Calculated properties

crystal	space group	case	observed	method	remark	result
V3Sb	#223	at the lattice parameters of Nb3Sb	-	PBE	doubtful	mean density of states in a window of roughly ±0.2 eV centred on EF 0.866 states/eV per atom
L12-ordered Au3Cu	-	-	-	LDA	-	mean density of states in a window of roughly ±0.2 eV centred on EF 0.298 states/eV per atom; average vF 8.166 10⁵ m/s
CsCl-type RuSi	Pm-3m	-	-	PBEsol	doubtful	mean density of states in a window of roughly ±0.2 eV centred on EF 0.113 states/eV per atom
TiNi2Ga	#225	at the lattice parameters of TiNi2Sn	-	revTPSS	-	mean density of states in a window of roughly ±0.2 eV centred on EF 0.894 states/eV per atom; average vF 2.751 10⁵ m/s; maximum site-projected spin moment 0.000 μB
HfTi2C3	I4/mmm	-	-	PBE	-	mean density of states in a window of roughly ±0.2 eV centred on EF 0.139 states/eV per atom
L12 Ni3Si	-	-	-	r²SCAN	doubtful	mean density of states in a window of roughly ±0.2 eV centred on EF 0.467 states/eV per atom
L21 ScPd2In	-	-	-	LDA (VWN)	-	mean density of states in a window of roughly ±0.2 eV centred on EF 0.494 states/eV per atom; average vF 6.426 10⁵ m/s
AlB2-type MgB2	P6/mmm	-1% uniaxial strain along [11-20]	MgB2 (P6/mmm): plasma energy 6.3 eV (roughly, along c, from the spectral weight below 1.7 eV, at room temperature, by ellipsometry and reflectivity, on a single crystal)	r²SCAN	-	mean density of states in a window of roughly ±0.2 eV centred on EF 0.215 states/eV per atom; average vF 8.823 10⁵ m/s; direction-averaged Drude plasma frequency 7.126 eV; orientation-averaged ρλ product 9.214 10⁻¹⁶ Ω m²; strain energy Es 1.247 meV per atom; uniaxial stress (tension positive) -4.386 GPa